Calculations on NaNbSe2 (P63/mmc, no. 194) ((0001) biaxial strain, ε = -2.4%) with PBEsol yield a strain normal to the (0001) plane of 1.681 %.
With PBEsol, we obtain for CoFe2Ni (P-6m2, no. 187) a resistivity times mean free path, ρλ (in the basal plane) of 4.911 10⁻¹⁶ Ω m² and a resistivity times mean free path, ρλ (along c) of 8.870 10⁻¹⁶ Ω m².
Calculations on moissanite-6H (CSi) (initial space group P63mc, form 2) with revPBE (remark: doubtful: it includes the strain energy of another functional's geometry) yield an energy relative to the zinc blende structure of -0.51 meV/atom.
With r2SCAN, we obtain for MoO9ReW (P3m1, no. 156) a lattice constant a of 5.358 Å, a lattice constant c of 6.564 Å and a density of 6.208 g/cm³.
With r2SCAN, we obtain for BaSrZrNbO6 (F-43m) a volume of 14.0 Å³ per atom.
With LDA, we obtain for CdTiO3 (Pnma) a theoretical band gap of 2.17 eV. In experiments on it, the band gap is 2.8 eV (powder, diffuse reflectance).
Calculations on BaCu2Mn (P4/mmm, no. 123) with PBEsol yield a density of states within about 0.2 eV of the Fermi level of 0.668 states/eV per atom, a mean Fermi velocity of 4.457 10⁵ m/s, a spin polarisation near the Fermi level of -33.05 % and a largest spin moment on one atom of 3.725 μB.
Calculations on AlCNa3Se (Ima2, no. 46) with PBEsol yield a lattice constant a of 5.732 Å, a lattice constant b of 12.68 Å, a lattice constant c of 6.587 Å, a density of 2.594 g/cm³, a mean distance to the nearest neighbour of 2.429 Å and a shortest distance from Se to its first shell of neighbours of 2.683 Å.
Calculations on In5Ni2 (I4/mmm, no. 139) (at 8 GPa) with vdW-DF-cx yield a volume of 18.0 Å³ per atom.
With LDA, we obtain for Fe2OS2Sr (Pmmn, no. 59) a net magnetic moment of 1.06 μB per atom.
With PBEsol, we obtain for BaSe3 (P-421m, no. 113) ((001) biaxial strain, ε = +1.5%) a volume of 27.4 Å³ per atom. When unstrained BaSe3 (P-421m) is measured, the volume is 28.15 Å³/atom (diffraction).
Calculations on Fe3O4 (Fd-3m, no. 227) ((110) plane strained biaxially by +1.6%, remaining dimensions unchanged) with TPSS (remark: not the ground state) yield a density of states within about 0.4 eV of the Fermi level of 0.691 states/eV per atom, a spin polarisation near the Fermi level of -96.69 % and a largest spin moment on one atom of 3.508 μB. When unstrained Fe3O4 (Fd-3m) is measured, the ordered moment is 3.7 μB (powder, for Fe, 298 K, B (octahedral) site, room temperature uncertain).
With MACE-MPA-0+D3(BJ) (machine-learned potential), we obtain for ordered AlTe0.5Se0.5 (R3m, no. 160) a bulk modulus of 30 GPa.
Calculations on α-Fe2O3 (R-3c, no. 167) with LAK (remark: doubtful: the run may have ended in a false, metastable or unconverged electronic or spin state) yield a largest spin moment on one atom of 4.071 μB. Experiment gives it an ordered moment of 4.9 μB (hematite, for Fe, bulk).
With HSE06, we obtain for IMn2P (Cm, no. 8) (under uniaxial strain of -1% in the [100] direction) a theoretical smallest direct gap of 2.365 eV and a largest spin moment on one atom of 4.269 μB.
Calculations on ordered Hf0.25Ti0.75O2 (Cmmm, no. 65) (under uniaxial strain of -1% in the [100] direction) with PBE yield a hole mass (harmonic mean over directions) of 2.442 m_e, an energy relative to the unstrained cell of 1.416 meV/atom and a uniaxial stress, positive in tension of -3.740 GPa.
With PBEsol, we obtain for MgS3 (P-421m) a hole mass (harmonic mean over directions) of 0.668 m_e, an elastic constant C11 of 99.10 GPa, an elastic constant C12 of 59.27 GPa, an elastic constant C13 of 0.37 GPa and an elastic constant C33 of 10.19 GPa.
Calculations on alpha-Si3N4 (P31c) with PET-MAD-S 1.6 (machine-learned potential) yield a volume of 10.4 Å³ per atom. Experimentally, Si3N4 (P31c) has a volume of 10.49 Å³/atom (diffraction).
With PET-OMat-S (machine-learned potential), we obtain for ZnMnSeTe (R-3m) a bulk modulus of 56 GPa.
Calculations on ordered Si0.5Ge0.5 (Cm, no. 8) with PBE yield a shortest distance from Si to its first shell of neighbours of 2.379 Å and a longest distance from Si to its first shell of neighbours of 2.453 Å.
Calculations on an ultrathin sheet of ordered Sn0.5Ge0.5Se (+2% in-plane biaxial strain) with PET-OMAD-S (machine-learned potential) yield a lowest optical phonon at the zone centre (negative if imaginary) of 59.43 cm⁻¹.
With PBE+D3(BJ), we obtain for bulk Janus 3R-MoSSe a formation energy of -0.84 eV per atom.
Calculations on SrSn2 (P4332) with PBE yield a volume of 35.5 Å³ per atom.
Calculations on La2ScO2 (I4/mmm) with r2SCAN (remark: doubtful: a missing or small moment may come from starting with too little spin, or none) yield a density of 4.251 g/cm³, a mean distance to the nearest neighbour of 2.691 Å, a lattice constant a of 4.021 Å, a lattice constant c of 17.14 Å and a mean distance from the Sc site to its 20 nearest neighbours of 4.366 Å.